Q: What does r2SCAN, at 300 K with vibrations give for Sc3Ni5Cu7Cd3 (P3m1)?
A: The mean atomic volume at T = 300 K (r²SCAN, lattice vibrations included) is 13.99 Å3/atom.

Q: What does r2SCAN, at 300 K with vibrations give for Th$_3$P$_2$N$_2$ (R$\bar{3}$m)?
A: The mean atomic volume at T = 300 K (r²SCAN, lattice vibrations included) is 21.81 Å3/atom.

Task: estimate the r2SCAN, at 300 K with vibrations result for Nb5Fe4Pd (C2/m).
Answer: mean atomic volume at T = 300 K (r²SCAN, lattice vibrations included) 15.28 Å3/atom

Task: estimate the r2SCAN, at 300 K with vibrations result for 4H-AlN.
Answer: mean atomic volume at T = 300 K (r²SCAN, lattice vibrations included) 10.52 Å3/atom

Q: What does r2SCAN, at 300 K with vibrations give for Be$_2$ZnSi$_3$N$_6$ (Cm)?
A: The mean atomic volume at T = 300 K (r²SCAN, lattice vibrations included) is 9.12 Å3/atom.

Q: What does r2SCAN, at 300 K with vibrations give for HfN (R$\bar{3}$m)?
A: The mean atomic volume at T = 300 K (r²SCAN, lattice vibrations included) is 11.73 Å3/atom.
Experiment gives HfN (Fm-3m) a volume of 11.53 Å³/atom (diffraction).

Task: estimate the r2SCAN, at 300 K with vibrations result for tetragonal CsN$_3$ (I4/mcm).
Answer: mean atomic volume at T = 300 K (r²SCAN, lattice vibrations included) 22.76 Å3/atom

Q: What does r2SCAN, at 300 K with vibrations give for Au$_2$Ta (I4/mmm)?
A: The mean atomic volume at T = 300 K (r²SCAN, lattice vibrations included) is 17.58 Å3/atom.